DFT results

3R-InCuO$_{2}$ / DFT (PBEsol) / lattice constant a: 3.310 Å / lattice constant c: 17.31 Å / density: 6.380 g/cm³ / mean distance to the nearest neighbour: 1.915 Å; vs experiment: a = 3.29, c = 17.39 Å (3-layer polytype, powder)
rhombohedral CdPbSeTe (R3m) / DFT (PBEsol) / shear modulus (Hill average): 21.92 GPa / Young's modulus (Hill average): 58.13 GPa / elastic constant C11: 84.25 GPa / elastic constant C12: 40.30 GPa / elastic constant C13: 44.11 GPa / elastic constant C33: 75.91 GPa